Calculated properties

crystal	space group	case	experiment	theory	remark	computed bandgap energy [eV]
CuAl2-type FeGe2	-	+1.6% biaxial strain parallel to (110)	unstrained FeGe2 (I4/mcm): band gap = 0 eV (metallic, no gap)	HSEsol	-	0.00
Rb2PdF6	P-3m1, #164	-	-	vdW-DF2	-	1.83
BaZrN2	P4/nmm, #129	pressurized to 8 GPa	BaZrN2 (P4/nmm) at ambient pressure: band gap = 1.97 eV (polycrystal, optical absorption edge)	HSE06 hybrid DFT	-	1.97
AlPO4	I-4, #82	-	AlPO4 (phase not stated): optical gap = 8.1 eV	MN12-SX	-	7.24
InAl3SbAs3	P3m1	on the lattice of GaAl3SbAs3	-	GW (G0W0 from HSE06)	-	1.61
ordered Cd0.25Zn0.75S	Amm2, #38	keeping the MgZn3S4 lattice	Cd0.25Zn0.75S (alloy, P63mc): band gap = 3.2 eV (film, optical absorption)	DD-r2SCANH	-	3.51
RbIn4I5	I4/m, #87	-	-	HSE06 hybrid DFT	-	2.41
CaWO4	I41/a	-	-	HSE06 hybrid DFT	-	5.59
ordered Hf0.5Zr1.5Cu	P4mm, #99	-	-	r2SCAN+SOC	-	0.00
LiSr2CuO4	P4/mmm, #123	-	-	HSE06 hybrid DFT	doubtful: two programs disagree under PBEsol	1.88
K2HfH6	P-62m, #189	(0001)-plane biaxial strain: +1.5%, cell clamped out of plane	-	WC	-	3.72
Li3Hf2ZrSe6	P-31m, #162	-	-	HSE06 hybrid DFT	-	0.00
GeSc2STe3	R3m, #160	+1% biaxial strain parallel to (0001)	-	HSE06 hybrid DFT	-	0.00
TiVAl6	P4/mmm, #123	-	-	DFT (PBEsol)	-	0.00
TlLaTe2	R3m, #160	-	-	HSE06 hybrid DFT	-	1.52
2H-BaNiO3	P63/mmc	-2% uniaxial strain along [0001]	-	HISS+SOC	-	3.95
HfTiMo2	P4/mmm	-	-	WC	-	0.00
ordered In0.5Ga0.5P0.5Sb0.5	P222_1, #17	-	-	r2SCAN0	-	1.16
SrLaCo2N2	P-4m2	on the lattice of SrLaRh2N2	-	vdW-DF-cx	-	0.00
GaAl3P2As2	Amm2	at 6 GPa	-	TM	doubtful: the cell isn't fully relaxed	1.10
fergusonite LaNbO4	C2/c	-2.4% biaxial strain in the (001) plane	unstrained LaNbO4 (monoclinic fergusonite, C2/c): band gap = 4.35 eV (powder, UV-vis diffuse reflectance)	r2SCAN+SOC	-	4.12
Ga5AlAs6	C222	-	-	r2SCAN meta-GGA	-	1.20
SrMg2PAs	P3m1, #156	-	-	evGW0@r2SCAN	-	2.33
PdAuNiSn	P3m1	-	-	DFT (PBEsol)	-	0.00